{"formula": "LiLuNiSn", "sg": "F4̄3m, cubic", "xc": "r²SCAN", "remark": "without LO-TO splitting", "maximum zone-center phonon frequency (no LO-TO splitting) [1/cm]": 383}
{"formula": "VNi₂Zn", "sg": "P4/mmm, tetragonal", "xc": "GGA-PBEsol", "remark": "without LO-TO splitting", "maximum zone-center phonon frequency (no LO-TO splitting) [1/cm]": 304}
{"formula": "Bi₂Ti₄O₁₁ (bismuth tetratitanate)", "sg": "C2/m, monoclinic", "case": "+0.5% uniaxial strain along [010]", "xc": "GGA-PBEsol", "remark": "without LO-TO splitting", "maximum zone-center phonon frequency (no LO-TO splitting) [1/cm]": 881}
{"formula": "BaScLiSSe2", "sg": "Cmcm", "xc": "r²SCAN", "remark": "without LO-TO splitting", "maximum zone-center phonon frequency (no LO-TO splitting) [1/cm]": 438}
{"formula": "Ti₃Zn₂Cd", "sg": "Cmmm, orthorhombic", "xc": "GGA-PBEsol", "remark": "without LO-TO splitting", "maximum zone-center phonon frequency (no LO-TO splitting) [1/cm]": 257}
{"formula": "As₃S₃O₂", "sg": "I4/mmm, tetragonal", "xc": "r²SCAN+D3(BJ)", "remark": "without LO-TO splitting", "maximum zone-center phonon frequency (no LO-TO splitting) [1/cm]": 562}
{"formula": "In₂TaNbO₈", "sg": "P2, monoclinic", "case": "+1.5% biaxial strain in the (010) plane", "xc": "r²SCAN+D3(BJ)", "remark": "without LO-TO splitting", "maximum zone-center phonon frequency (no LO-TO splitting) [1/cm]": 808}
{"formula": "SrAg₅Zn", "sg": "I4̄m2, tetragonal", "xc": "SevenNet-l3i5 (machine-learned potential)", "remark": "without LO-TO splitting", "maximum zone-center phonon frequency (no LO-TO splitting) [1/cm]": 173}
{"formula": "Cs₂MoF₅", "sg": "P4/mmm, tetragonal", "case": "+1.5% biaxial strain in the (001) plane, other dimensions held", "xc": "GGA-PBEsol", "remark": "not the ground state; without LO-TO splitting", "maximum zone-center phonon frequency (no LO-TO splitting) [1/cm]": 498}
{"formula": "YZrTaO₆", "sg": "P4₂nm, tetragonal", "case": "on the lattice of ScZrTaO6", "xc": "r²SCAN", "remark": "without LO-TO splitting", "maximum zone-center phonon frequency (no LO-TO splitting) [1/cm]": 893}
{"formula": "KAsF6", "sg": "R-3", "case": "on the lattice of KPF6", "xc": "GGA-PBEsol", "remark": "without LO-TO splitting", "maximum zone-center phonon frequency (no LO-TO splitting) [1/cm]": 660, "measured": "unstrained KAsF6 (R-3): highest zone-centre phonon = 703 cm⁻¹ (powder, infrared absorption)"}
{"formula": "Ba4PtP", "sg": "P2/m", "case": "+1% biaxial strain in the (010) plane", "xc": "GGA-PBEsol", "remark": "without LO-TO splitting", "maximum zone-center phonon frequency (no LO-TO splitting) [1/cm]": 208}
{"formula": "ZrMoS₃Te", "sg": "P3m1, trigonal", "xc": "rVV10", "remark": "without LO-TO splitting", "maximum zone-center phonon frequency (no LO-TO splitting) [1/cm]": 347}
{"formula": "Ag5Si", "sg": "P-62m", "xc": "HSE", "remark": "without LO-TO splitting", "maximum zone-center phonon frequency (no LO-TO splitting) [1/cm]": 185}
{"formula": "Cd₃Hg₂Se₅", "sg": "R3m, rhombohedral", "case": "-1% biaxial strain in the (10-10) plane", "xc": "r²SCAN", "remark": "without LO-TO splitting", "maximum zone-center phonon frequency (no LO-TO splitting) [1/cm]": 194}
{"formula": "WP2", "sg": "Cmc21", "case": "-2% biaxial strain in the (001) plane", "xc": "PET-OMAD-S (machine-learned potential)", "remark": "without LO-TO splitting", "maximum zone-center phonon frequency (no LO-TO splitting) [1/cm]": 531, "measured": "unstrained WP2 (Cmc21): highest zone-centre phonon = 550 cm⁻¹ (single crystal, Raman scattering)"}
{"formula": "Ti₃ReNi₂", "sg": "P4/mmm, tetragonal", "case": "+3% uniaxial strain along [100]", "xc": "MACE-MPA-0 (machine-learned potential)", "remark": "without LO-TO splitting", "maximum zone-center phonon frequency (no LO-TO splitting) [1/cm]": 270}
{"formula": "CoCu2Sn2", "sg": "P3m1", "case": "at 16 GPa", "xc": "MACE-MPA-0 (machine-learned potential)", "remark": "without LO-TO splitting", "maximum zone-center phonon frequency (no LO-TO splitting) [1/cm]": 277}
{"formula": "TiGe", "sg": "P4/mmm", "xc": "rev-vdW-DF2", "remark": "without LO-TO splitting", "maximum zone-center phonon frequency (no LO-TO splitting) [1/cm]": 270}
{"formula": "Cd₂HgZnS₄", "sg": "R3m, rhombohedral", "case": "+1% uniaxial strain along [1-100]", "xc": "PET-OMat-S (machine-learned potential)", "remark": "without LO-TO splitting", "maximum zone-center phonon frequency (no LO-TO splitting) [1/cm]": 302}
{"formula": "GaAlPSb", "sg": "Pmm2, orthorhombic", "xc": "PET-OMAD-S (machine-learned potential)", "remark": "without LO-TO splitting", "maximum zone-center phonon frequency (no LO-TO splitting) [1/cm]": 395}
{"formula": "rock-salt cadmium oxide", "case": "+1.6% biaxial strain in the (001) plane, other dimensions held", "xc": "HISS", "remark": "without LO-TO splitting", "maximum zone-center phonon frequency (no LO-TO splitting) [1/cm]": 260, "measured": "unstrained CdO (rocksalt, Fm-3m): highest zone-centre phonon = 262 cm⁻¹ (infrared measurements)"}
{"formula": "AuAlS₂", "sg": "P4₂/m, tetragonal", "xc": "MACE-MPA-0+D3(BJ) (machine-learned potential)", "remark": "without LO-TO splitting", "maximum zone-center phonon frequency (no LO-TO splitting) [1/cm]": 468}
{"formula": "Gd₂MnFe₂", "sg": "Immm, orthorhombic", "xc": "MACE-MPA-0 (machine-learned potential)", "remark": "doubtful: it relaxed to a cell whose proportions differ from the given one's by over 8%; without LO-TO splitting", "maximum zone-center phonon frequency (no LO-TO splitting) [1/cm]": 191}